Formula	Symmetry	System	lab value	Theory	Remark	Result
orthorhombic RbTe	No. 55	-	-	r2SCAN+rVV10	-	atomic volume 38.6 A^3/atom
tetragonal CeGe2Ir2	No. 129	-	volume = 18.14 Å³/atom (diffraction)	DFT (LDA)	-	atomic volume 17.4 A^3/atom
tetragonal Al9LiSc2	No. 123	-	-	DFT-PBE	-	atomic volume 17.0 A^3/atom
scheelite-type AgO4Tc	No. 88	-	-	DFT-r2SCAN	-	computed smallest valence-to-conduction band separation at the same k-point 1.89 eV
Co2BeGe2	Pnma	-	-	DFT-r2SCAN	-	magnetization M 0.00 μB per atom
hexagonal BCl4K	No. 173	-	-	DFT-PBE	-	atomic volume 31.3 A^3/atom
trigonal Br6Ni2Pd	No. 162	-	-	r2SCAN+rVV10	-	atomic volume 23.9 A^3/atom
K5Cu2Cl8	Immm	-	-	r2SCAN+rVV10	the magnetic order is undecided	highest magnetic moment on any atom 0.55 Bohr magnetons; μ_0M 0.03 T; min(E_non-FM) − E_FM 0.0 meV per magnetic atom
orthorhombic EuLaLiTe3	No. 63	-	-	DFT-PBE	-	density ρ 5.76 g/cm3; formation energy ΔE_cp relative to the most competing phases 47 meV atom⁻¹; E_coh 3.96 eV/atom
RbTiPS5	C2/m	-	-	r2SCAN+rVV10	-	density ρ 2.64 g/cm3; formation energy ΔE_cp relative to the most competing phases -20 meV atom⁻¹; E_coh 4.19 eV/atom
LiAgCoF6	P42nm	-	-	r2SCANh	-	computed smallest valence-to-conduction band separation at the same k-point 1.90 eV; density ρ 4.51 g/cm3
hexagonal AuCs6SbTe	No. 174	-	-	r2SCAN+rVV10	-	density ρ 4.56 g/cm3; formation energy ΔE_cp relative to the most competing phases 26 meV atom⁻¹; E_coh 2.25 eV/atom
trigonal AlF6K2Li	No. 164	-	-	r2SCAN0	-	E_f -3.57 eV/atom
TlAgSe	P4/nmm	-	TlAgSe (TiNiSi type, Pnma): density = 8.93 g/cm³ (X-ray diffraction)	DFT-r2SCAN	-	density ρ 8.37 g/cm3; formation energy ΔE_cp relative to the most competing phases -11 meV atom⁻¹; E_coh 2.81 eV/atom
orthorhombic As2Cs2Pt	No. 62	-	-	DFT-r2SCAN	-	atomic volume 36.0 A^3/atom
tetragonal Bi3CaCl3O4	No. 107	-	-	DFT-HSE06	-	computed electronic band gap 2.11 eV
NaInSnS4	P2/m	-	-	DFT-PBE	-	magnetization M 0.00 μB per atom
triclinic CuF8V	No. 2	-	-	r2SCAN+U	-	atomic volume 13.3 A^3/atom
CaNiO3	Pnma	-	-	DFT-r2SCAN	-	atomic volume 10.1 A^3/atom
monoclinic Mg(OH)2·H2O	No. 9	-	-	DFT-r2SCAN	-	computed electronic band gap 5.64 eV
monoclinic CrI6Li3	No. 12	-	-	r2SCAN+rVV10	the magnetic order is undecided	highest magnetic moment on any atom 3.10 Bohr magnetons; μ_0M 0.12 T; min(E_non-FM) − E_FM 0.0 meV per magnetic atom
monoclinic Ca2Fe3O8	No. 5	temperature: 800	-	PET-OMat	-	mean CLTE, 300 K to 800 K (MD, universal potential) 13.9 10⁻⁶/K
tetragonal I2LuO2Y	No. 99	-	-	rev-vdW-DF2	-	magnetization M 0.00 μB per atom
MnMoO4	I41/a	-	-	DFT-HSE06	-	magnetization M 0.00 μB per atom